Lu5GaS9 (P-1): calculated and measured properties

Volume
- experiment: 23.80 Å³/atom (293 K, diffraction)
- calculated, r2SCAN: 23.92 Å³/atom